Computed values

Formula & Symmetry & Case & Method & Remark & Result & experiment \\
\hline
ordered HgTeSe$_{0.5}$S$_{1.5}$ & Cm & - & r2SCAN+D3(BJ) & - & volume per atom 25.5 Å³/atom & - \\
Tl$_3$In$_2$Cl$_2$Br$_3$ & Cm & (001) biaxial strain, ε = -1.2% & PBEsol & without LO-TO splitting & highest phonon wavenumber at q = 0 (without LO–TO splitting) 130 1/cm & - \\
Cd$_6$Se$_3$Te$_2$S & P31m & - & PBEsol & - & hole eff. mass (directional harmonic avg.) 0.182 m0; Voigt–Reuss–Hill shear modulus 14.80 GPa; Hill-averaged Young's modulus 40.34 GPa; ω$_{max}$(Γ) of the simulation cell 268.5 1/cm; energy relative to the composition-weighted average of Cd$_2$SeTe and Cd$_2$SeS in their P3m1 forms -4.092 meV/atom; ν$_{VRH}$ 0.363 & - \\
magnesium tantalate (MgTa$_2$O$_6$) & C2/m & - & SevenNet-0 (machine-learned potential) & - & volume per atom 12.8 Å³/atom & MgTa2O6 (P42/mnm): volume = 11.38 Å³/atom (diffraction) \\
BaCu$_2$Si$_2$N & I4/mmm & - & HSE06 & - & softest optical mode frequency at q = 0 (negative if unstable) 103.6 1/cm & - \\
YSc$_3$In$_4$ & I4/mmm & - & SevenNet-l3i5 (machine-learned potential) & - & Voigt–Reuss–Hill shear modulus 23.16 GPa; Hill-averaged Young's modulus 62.11 GPa; elastic stiffness coefficient c$_{11}$ 98.03 GPa; elastic stiffness coefficient c$_{12}$ 36.34 GPa; elastic stiffness coefficient c$_{13}$ 56.21 GPa; elastic stiffness coefficient c$_{33}$ 93.77 GPa & - \\
MoAlB4 & P6/mmm & -0.8% uniaxial strain along [1-100] & PBEsol & without LO-TO splitting & highest phonon wavenumber at q = 0 (without LO–TO splitting) 918 1/cm & - \\
half-Heusler ZrCoAs & - & biaxially strained by +2.4% in the (001) plane, cell otherwise fixed & HSE06 & - & calculated band gap 1.72 eV & - \\
GaAl$_2$N$_3$ & Immm & - & PBEsol & - & calculated minimum vertical band gap 2.802 eV & GaAl2N3 (alloy, P63mc): band gap = 4.87 eV (film, optical transmittance and reflectance) \\
ScGeSbTe$_4$ & R3m & (0001) biaxial strain, ε = -1.5% & TM & - & calculated band gap 0.00 eV & - \\
AlZr$_2$Au$_3$ & P4/mmm & - & vdW-DF-cx & - & softest optical mode frequency at q = 0 (negative if unstable) 54.88 1/cm & - \\
Mn$_2$FeCoAl$_8$ & I4/mmm & - & r2SCAN & - & average DOS within approximately ±0.4 eV of the Fermi level 0.299 states/eV per atom; spin polarization P close to the Fermi level -17.10 %; maximum atom-resolved spin moment 2.887 Bohr magnetons & - \\